compound, space group, system, theory, remark, ω_max(Γ) [cm⁻¹], experiment
Ca2Ir2AlSi, P4mm, -, PET-MAD-S 1.6 (machine-learned potential), without LO-TO splitting, 349, -
Ti2Ir3Al, P4/mmm, -, PET-OMat-S (machine-learned potential), without LO-TO splitting, 360, -
rocksalt GaTe, Fm-3m, "-3% uniaxial strain along [111], other dimensions held", HISS+SOC, without LO-TO splitting, 82, unstrained GaTe (C2/m): highest zone-centre phonon = 284 cm⁻¹ (Raman scattering)
TiTaCo2Si2, Amm2, "-3.6% biaxial strain in the (010) plane, other dimensions held", GGA-PBEsol, without LO-TO splitting, 480, -
defect stannite ZnIn2Se4, I-42m, -, GGA-PBEsol, without LO-TO splitting, 221, -
WTe3Se8, R-3m, at 4 GPa, rVV10, without LO-TO splitting, 207, -
BePb2S3, Immm, -, r²SCAN, without LO-TO splitting, 299, -
CaO2, Cmcm, on the lattice of SrO2, PET-OMat-S (machine-learned potential), without LO-TO splitting, 825, -
AgAlS2, P3m1, -0.5% biaxial strain in the (10-10) plane, HSE, without LO-TO splitting, 451, -
Ni8Sn, I4/mmm, +1.5% biaxial strain in the (001) plane, r²SCAN, without LO-TO splitting, 266, -
Ba4O3, P-43m, -, AM05, without LO-TO splitting, 346, -
ordered Mg0.4Cd0.4Hg0.2Te, R3m, at 4.5 GPa, HSE, without LO-TO splitting, 303, -
VIr, P4/mmm, on the lattice of VNi, r²SCAN, without LO-TO splitting, 351, -
Ti2RhPtGe2, P-6m2, -, r²SCAN, without LO-TO splitting, 288, -
ordered Hg0.2Zn0.8S0.2Te0.8, R3m, -0.5% uniaxial strain along [1-100], Stillinger-Weber (force field), without LO-TO splitting, 396, -
HgCu4, I4/m, -2% uniaxial strain along [110], GGA-PBEsol, without LO-TO splitting, 207, -